At the r2SCAN+D3(BJ) level, C10H6As4Se4 in Fmmm, no. 69 shows a mass density of 2.965 g/cm^3, an avg. NN distance rNN of 1.448 Å, an a of 7.320 Å, a lattice constant b of 10.70 Å, a unit cell dimension c of 21.22 Å and a mean distance between the Se site and its first-shell neighbors of 1.470 Å. At the HSE06 hybrid DFT level, PdAu4 in Immm shows a mean atomic volume of 17.0 Å³/atom. At the MACE-MPA-0 (machine-learned potential) level, MnCoPt6Ni6 in Cm, no. 8 shows a frequency of the lowest Γ-point optical mode (negative values denote imaginary frequencies) of 41.77 cm^-1. According to HSE06 hybrid DFT, ordered Pb3Cd2Se2Te0.5S2.5 in Pm, no. 6 has a theoretical direct band gap of 0.967 eV. At the DFT (PBEsol) level, CsCdN3O6 in R3, no. 146 shows a mean atomic volume of 14.6 Å³/atom. When CsCdN3O6 (R3) is measured, the volume is 14.77 Å³/atom (diffraction). At the PET-OMAD-S (machine-learned potential) level, FeSi (iron monosilicide) in Pm-3m, no. 221 shows a mean atomic volume of 10.2 Å³/atom. According to r2SCAN+rVV10, Ta3Pb in I-42m, no. 121 (-1.5% biaxial strain in the (110) plane) has a density of states within about 0.4 eV of the Fermi energy of 0.533 states/eV per atom. According to HSE06+D3, C10H8N2S2 in P21/c (at 0.5 GPa) has a longest S–neighbour distance in the first coordination sphere of 1.737 Å and a volumetric strain of -4.333 %. According to HSE06+D3, COTe in R3m, no. 160 (at 2 GPa) (remark: without LO-TO splitting) has a highest optical phonon frequency at Γ of 2018 cm^-1. According to DFT (PBEsol), CoPt in P4/nmm, no. 129 has an a of 2.672 Å, a unit cell dimension c of 7.213 Å, a mass density of 16.38 g/cm^3 and an avg. NN distance rNN of 2.519 Å. Experimentally, CoPt (P4/mmm) has a density of 15.5 g/cm³ (permanent magnet grade). According to PET-OMat-S (machine-learned potential), HfTa2Ge2 in P4/mbm, no. 127 (+2% uniaxial strain along [110]) has a strain energy per atom of 4.419 meV per atom and a uniaxial stress σ (positive in tension) of 4.037 GPa. According to GFN1-xTB (tight binding), ordered Ge0.375Sn0.375Si0.25 in Cm, no. 8 (+1.5% biaxial strain in the (001) plane) has a strain energy per atom of 3.001 meV per atom and an average of the two in-plane principal stresses (tension taken as positive) of 1.196 GPa. According to r2SCAN meta-GGA, ordered Mg0.5Zn0.5O in P3m1, no. 156 has a mass density of 4.273 g/cm^3, an avg. NN distance rNN of 1.971 Å, an a of 3.262 Å, a unit cell dimension c of 5.130 Å and a d_min(Zn–any atom) of 1.982 Å. At the DFT (PBEsol) level, Sc3Ir2Zn in P4/mmm, no. 123 (on the lattice of Sc3Co2Zn) shows a density of states within about 0.2 eV of the Fermi energy of 0.361 states/eV per atom, a GH of 84.00 GPa, a Young's modulus (Voigt–Reuss–Hill average) of 218.2 GPa, an elastic constant C11 of 282.1 GPa, an elastic constant C12 of 140.5 GPa and an elastic constant C13 of 138.7 GPa. At the CHGNet 0.3.0 (machine-learned potential) level, HfNbF6 in Fm-3m, no. 225 (-1% biaxial strain in the (111) plane) shows a mean atomic volume of 19.0 Å³/atom. According to HSE12, Pd2AuAgSn4 in P-3m1, no. 164 has a mean atomic volume of 21.3 Å³/atom.